1. LiLa4AuO8 (space group Cmmm), +4.5% uniaxial strain along [001]: DFT-PBEsol lattice constant a 5.670 Å, b 12.24 Å, c-axis length 5.972 Å, D_calc 7.112 g/cm³, nearest-neighbor distance averaged over all atoms 2.238 Å, shortest Au–X distance (X in the first shell) 2.022 Å; vs measured: LiLa4AuO8 (Cmmm): a = 5.762, b = 12.466, c = 5.768 Å (diffraction, on the paper's own axes)
2. fluorite CdF2 (space group Fm-3m): DFT-PBEsol VRH Poisson's ratio 0.372, polycrystalline longitudinal elastic wave velocity vl 4.849 km/s, S-wave velocity of the polycrystalline material 2.188 km/s, elastic Debye temperature θD 312.8 K; vs measured: Poisson's ratio = 0.358 (fluorite, 295 K, Hill average of single-crystal constants, ultrasonic pulse), longitudinal speed of sound = 4.838 km/s (fluorite, 295 K, Hill average of single-crystal constants, ultrasonic pulse), transverse speed of sound = 2.274 km/s (fluorite, 295 K, Hill average of single-crystal constants, ultrasonic pulse), Debye temperature = 328 K
3. monoclinic SnGe3Se2Te2 (space group Pm): rVV10 cell volume per atom 28.5 Å^3/atom
4. rhombohedral MgZnHg6SeSTe6 (space group R3m), +1.5% equibiaxial strain in (0001), other strain components zero: DFT-PBEsol strain energy 3.912 meV/atom, average in-plane normal stress (+ tensile, − compressive) 1.334 GPa
5. Ta2PdSe6, sheet, uniaxial strain εyy = +0.8%, y in-plane and ⊥ shortest lattice vector: DFT-PBEsol N(E) within ~0.2 eV of EF 0.165 states/eV per atom, strain energy 0.508 meV/atom, uniaxial stress (tension positive) 0.606 N/m
6. CuPt-ordered Ga2PAs, +1% [11-20] uniaxial strain: GFN1-xTB (tight binding) (remark: without LO-TO splitting) highest Γ-point phonon frequency 303 cm-1
7. tetragonal TiCoCu2 (space group P4mm), (001) in-plane biaxial strain of +1%: DFT-PBEsol cell volume per atom 12.3 Å^3/atom
8. trigonal ZnSiCS (space group P3m1): DFT-PBEsol CBM effective mass 0.36 m_0
9. Ga3B3N4Sb2 (space group P-6m2): rev-vdW-DF2 formation enthalpy 1.61 eV atom⁻¹
10. GaAlWO6 (space group P-421m): SCAN CBM effective mass 0.79 m_0
11. Bi3AlO6 (space group Cm): DFT-PBE (remark: doubtful) theoretical minimum direct band gap 1.817 eV
12. SnGeSb4Te8, sheet: DFT (LDA) hole effective mass mh* harmonically averaged over directions 0.345 m_0